B19 TiPt (space group Pmma), sheared by +2.25% between the [100] and [010] axes by BEEF-vdW -> lowest optical phonon frequency at Γ (imaginary shown as negative) 64.80 cm^-1
rutile tin dioxide (space group P42/mnm), (110)-plane biaxial strain: -1% by r2SCAN -> lowest optical phonon frequency at Γ (imaginary shown as negative) 103.8 cm^-1, average κL at 300 K 49.21 W m-1 K-1, in-plane (⊥ c) lattice thermal conductivity at 300 K 41.17 W m-1 K-1, c-axis lattice thermal conductivity at 300 K 65.27 W m-1 K-1, isotopically pure lattice thermal conductivity κ_pure at 300 K, averaged over x, y and z 52.36 W m-1 K-1; vs measured: unstrained SnO2 (P42/mnm): thermal conductivity 0.311 W/(cm K), or 31.1 W/(m K) (ceramic, 315 K, 98 wt% SnO2, bulk density 6.5 g/cm3), thermal conductivity 98 W/(m K) (along c, 300 K); unstrained SnO2 (rutile, P42/mnm): thermal conductivity 55 W/(m K) (in the basal plane)
CrB4 (chromium tetraboride) (space group Immm) by MACE-MPA-0 (machine-learned potential) -> lowest optical phonon frequency at Γ (imaginary shown as negative) 368.9 cm^-1
o-phosphorus pentoxide by r2SCAN -> lowest optical phonon frequency at Γ (imaginary shown as negative) 85.27 cm^-1, one-third of the trace of the high-frequency dielectric tensor 2.434, isotropically averaged refractive index n(λ → ∞) 1.560; vs measured: refractive index 1.589 (O-form, orthorhombic, at 589 nm, greatest principal value)